Computed values

With DFT (r2SCAN), we obtain for BaIrSi in Cmce, No. 64 a volume of 26.4 Å³/atom.
Calculations on ordered Mg0.5Zn0.5O in P3m1, No. 156 with hybrid DFT (HSE06) yield a volume of 11.9 Å³/atom.
Measurements on NaBeSb (P63/mmc) find a volume of 23.10 Å³/atom (diffraction). Calculations on NaBeSb in P63/mmc with r²SCAN+rVV10 yield a volume of 22.7 Å³/atom.
With DFT (r2SCAN), we obtain for RaHfN2 in I-42d, No. 122 a volume of 20.1 Å³/atom.
As measured, BaAgP (P63/mmc) has a volume of 25.76 Å³/atom (diffraction). Calculations on BaAgP in P6_3/mmc, No. 194 with DFT (r2SCAN) yield a volume of 26.2 Å³/atom.
With hybrid DFT (HSE06), we obtain for Ge3N4 in I-43d a volume of 11.2 Å³/atom.
With DFT (r2SCAN), we obtain for NiZn2 in P-3m1 a volume of 12.2 Å³/atom.
Calculations on lanthanum nickel manganite in P2_1/c, No. 14 with r²SCAN+U yield a volume of 11.7 Å³/atom.
Experimentally, NaAlSi (P4/nmm) has a volume of 21.03 Å³/atom (diffraction). With r²SCAN+rVV10, we obtain for NaAlSi in P4/nmm, No. 129 a volume of 20.4 Å³/atom.
With DFT (r2SCAN), we obtain for BaPd3Al2 in P6/mmm, No. 191 a volume of 19.3 Å³/atom.
Calculations on Ba2LaYPd4 in Pm, No. 6 with DFT (r2SCAN) yield a volume of 27.2 Å³/atom.
With DFT (r2SCAN), we obtain for Ni6Pt24TlPb in P4/mmm, No. 123 a volume of 15.1 Å³/atom.
With r²SCAN+U, we obtain for MnFe2GaO6 in P-1, No. 2 a volume of 10.1 Å³/atom.
Calculations on Li3CuAl4Si8O24 in P2, No. 3 with DFT (r2SCAN) yield a volume of 9.8 Å³/atom.
Calculations on Mg24IrN15 in R-3, No. 148 with HSEsol yield a volume of 12.5 Å³/atom.
Calculations on TiMoCo2Si2 in Pmn2_1, No. 31 with DFT (r2SCAN) yield a volume of 12.5 Å³/atom.